Simulation summary

Task: estimate the r2SCAN+U result for cubic perovskite VSrO3.
Answer: V/N 11.4 Å^3/atom
In the lab, VSrO3 (Pm-3m) shows a volume of 11.35 Å³/atom (diffraction).

Task: estimate the DFT-r2SCAN result for the (001) surface plane of Pt2Y5Sb in I4/mcm (outermost layer Sb, subsurface 2 Y and, on the other side, outermost layer 2 Y, subsurface YPt2).
Answer: mean E_surf 0.86 J m-2 and mean tensile surface stress τ (in-plane average) -0.1 N/m

Task: estimate the DFT-r2SCAN result for a dilute As solute in W2C in P-31m (remark: it replaces W).
Answer: enthalpy of solution at saturation 3.59 eV and volume change 4.1 Å³ per solute atom

Q: What does DFT-r2SCAN give for a dilute solid solution of manganese in perovskite IrSrO3 (remark: it replaces Ir)?
A: The enthalpy of solution at saturation is 0.09 eV, the volume change is -3.2 Å³ per solute atom and the μ_solute is -3.2 Bohr magnetons.

Q: What does r2SCAN with HSE06 band edges give for a Ga interstitial (Ga_i) in GaAuS2 in Cc (in the growth that favours it most)?
A: The E_form at the VBM (q = +3) is 2.09 eV, the E_form at the VBM (q = +2) is 1.91 eV, the E_form at the VBM (q = +1) is 1.96 eV, the E_form at the VBM (q = 0) is 3.88 eV and the E_form at the VBM (q = -1) is 4.91 eV.

Task: estimate the r2SCAN+rVV10 with HSE06 band edges result for an Al-for-Sn substitution (AlSn) in SnNa2K3P3 in Cmce (remark: further charges may be stable).
Answer: acceptor ionization energy (-1/0) 0.82 eV and (-1/0) defect level below the bottom of the conduction band 1.00 eV

Task: estimate the r2SCAN with HSE06 band edges result for interstitial O in HfV2O7 in Pa-3.
Answer: E_ZPL (electron capture, initial charge +1) 2.59 eV, relaxation energy for electron capture in charge state +1 1.30 eV, PL band maximum ħω_max for radiative capture of a CBM electron in charge state +1 1.30 eV and 300 K emission peak width (FWHM) for capture of a CBM electron by the +1 charge state 0.77 eV

Q: What does r2SCAN+rVV10 with HSE06 band edges give for a Te monovacancy (VTe) in ZrCu2Te3 in C2/m (site 4i at 0.42 0 0.64) (remark: further charges may be stable)?
A: The unpaired electron count at charge +2 is 0.00 and the unpaired electron count at charge +1 is 1.

Task: estimate the DFT-r2SCAN result for a dilute solid solution of tin in Al3Ti in I4/mmm (remark: it replaces Al; with a chemical potential of -0.34 eV for the replaced atom).
Answer: solution energy relative to the elemental solute 0.20 eV

Task: estimate the r2SCAN with HSE06 band edges result for an O monovacancy (VO) in perovskite InBiO3 in Pna21 (site 4a at 0.17 0.16 0.23, in the growth that favours it most) (remark: further charges may be stable).
Answer: E_form at the VBM (q = +2) -2.54 eV, E_form at the VBM (q = +1) -0.08 eV and E_form at the VBM (q = 0) 2.13 eV

Task: estimate the DFT-HSE06 result for the (112) surface of LiGdCl4 in I41/a (ending in Cl over 2 Cl, from the bulk band edges).
Answer: CBM depth below vacuum 2.89 eV

Q: What does DFT-r2SCAN give for the (001) surface plane of AuTi in P4/mmm (outermost layer half a layer of Au, subsurface Ti)?
A: The Δz of surface Au (positive away from the slab center) is -0.21 Å.

Task: estimate the DFT-HSE06 result for a S-for-O substitution (SO) in Rh2O3(II)-type Al2O3 (site 8d at 0.15 0.39 0.4) (remark: further charges may be stable).
Answer: (+2/+4) defect level above the top of the valence band 1.14 eV, (+2/+4) defect level below the bottom of the conduction band 6.35 eV, (0/+2) defect level above the top of the valence band 1.92 eV and (0/+2) defect level below the bottom of the conduction band 5.57 eV

Q: What does DFT-r2SCAN give for the (11-20) surface plane of ordered Cd0.8Zn0.2O in R3m (outermost layer Cd4ZnO5, subsurface Cd4ZnO5)?
A: The Δz of surface Zn (positive away from the slab center) is -0.74 Å.

Q: What does DFT-r2SCAN give for a random solid solution of Sn0.933Si0.067 in Fd-3m?
A: The mixing energy is 30.0 meV atom⁻¹, the interaction parameter Ω is 0.481 eV per shared site, the calculated density is 5.48 g cm⁻³ and the excess volume relative to Vegard's law is -0.1 %.

Task: estimate the r2SCAN with HSE06 band edges result for interstitial O in KLi4NbO5 in P-1.
Answer: (-2/-1) defect level above the top of the valence band 3.14 eV and (-2/-1) defect level below the bottom of the conduction band 2.46 eV